Crystal, Space group, Case, Theory, Remark, Result, lab value
orthorhombic Hf₂ZrO₆, C222, -, mBJ, -, electron band mass 1.30 m_e, -
rhombohedral PbCdSSe, R3m, ε_biax = -0.8% in the (0001) plane, DFT-HSE06, -, computed band gap 0.99 eV, -
MoWS4, P-6m2, -, DFT-r2SCAN, -, computed lowest direct bandgap 1.641 eV, "Mo0.5W0.5S2 (alloy, 2H, P63/mmc): smallest direct gap = 1.94 eV (80 K, reflectance spectroscopy)"
α-Ge₃N₄, -, -, TPSS, doubtful: it includes the strain energy of another functional's geometry, formation energy per atom -0.11 eV atom⁻¹, Ge3N4 (phase not stated): formation enthalpy = -0.0935 eV/atom (298 K)
trigonal Ba₃P₆N₈O₆, P3̄, sheared by +4.5% between the [11̄00] and [112̄0] axes, MACE-MPA-0 (machine-learned potential), -, strain-induced change in total energy 5.952 meV atom⁻¹; shear stress 3.182 GPa, -
hexagonal TaCrS₄, P6̄m2, -, LDA (VWN), -, computed band gap 0.00 eV, -
rhombohedral Nb₂Ta₂HfN₅, R3m, -, DFT-r2SCAN, -, average volume per atom 10.9 A^3/atom, -
Sr6Ru2ZnO12, C2/m, -, DFT-PBE, -, average volume per atom 14.1 A^3/atom, -
Au3Cu5Sn8, Pm, +1% uniaxial strain along [001], PET-OMat-S (machine-learned potential), -, strain-induced change in total energy 0.575 meV atom⁻¹; uniaxial stress σ (positive in tension) 0.848 GPa, -
trigonal Co₂Mn, P3̄m1, -, DFT-PBEsol, -, computed band gap 0.00 eV, -
cubic AgCuNi₂, F4̄3m, in the Ni₂CuSn lattice, DFT-PBEsol, -, net magnetization 0.12 μ_B/atom, -
trigonal Ge₂S₃Se, P3m1, -, LDA (VWN), -, DOS within ~0.2 eV of E_F 0.183 states/eV per atom, -
hexagonal AgC₁₂, P6/mmm, -, GFN1-xTB (tight binding), without LO-TO splitting, highest phonon wavenumber at q = 0 (without LO–TO splitting) 1496 1/cm, -
alpha-cristobalite SiO₂, -, under uniaxial strain of -2% in the [001] direction, GLLB-SC, -, computed lowest direct bandgap 9.793 eV, "unstrained SiO2 (P42/mnm): optical gap = 8.75 eV (single crystal, 290 K, optical absorption threshold)"
rhombohedral ZnPbSeTe, R3m, -, DFT-PBE, -, average volume per atom 30.4 A^3/atom, -
tetragonal BiInPt₂Y, P4/nmm, -, DFT-PBE, -, computed band gap 0.00 eV, -
GaAlN2, P4/mmm, -, DFT-PBEsol, -, lattice constant a 2.927 Å; lattice parameter c 4.143 Å; theoretical density 5.834 g/cc; average nearest-neighbour interatomic distance 2.070 Å; shortest N–neighbor distance in the first coordination shell 2.070 Å; longest N–X distance (X = first-shell neighbor) 2.071 Å, -
trigonal GaIn₃Se₃S, P3m1, "+1.5% equibiaxial strain in (0001), other strain components zero", HSE06@PBE, -, computed band gap 0.85 eV, -
B2 CoSi, -, -, DFT-PBE, -, DOS within ~0.2 eV of E_F 0.854 states/eV per atom; electron spin polarization in an energy window around E_F -56.96 %; largest single-site spin moment (m_max) 0.534 μB, -
Mn3Ru3Sn2, P4mm, -, DFT-PBE, doubtful: it includes the strain energy of another functional's geometry, formation energy per atom 0.19 eV atom⁻¹, -
orthorhombic SnFeCu₂S₄, Fmm2, "+3% equibiaxial strain in (001), other strain components zero", DFT-PBE, -, net magnetization 0.00 μ_B/atom, -
tetragonal Ga₂YLaO₆, P4/mmm, -, HSEsol, -, computed band gap 4.40 eV, -
tetragonal RuTiPb₂O₆, P4/mmm, -, PET-OMat-S (machine-learned potential), without LO-TO splitting, highest phonon wavenumber at q = 0 (without LO–TO splitting) 635 1/cm, -
fluorite-type MgF₂, -, -, DFT-PBEsol, -, frequency of the lowest Γ-point optical mode (negative values denote imaginary frequencies) 257.2 1/cm; average high-frequency dielectric constant 2.167; orientationally averaged refractive index in the long-wavelength limit 1.472; birefringence (n_e − n_o) 0.000, "MgF2 (P42/mnm): refractive index = 1.39 (at 500 nm, wavelength approximate), size of the birefringence = 0.012 (single crystal, green light, optically positive); MgF2 (rutile, P42/mnm): electronic permittivity = 1.9"